crystal	system	functional	V/N [A^3/atom]	experiment
fluorite-type TiH2	under uniaxial strain of +1% in the [110] direction	LAK	7.3	unstrained TiH2 (Fm-3m): volume = 7.25 Å³/atom (diffraction)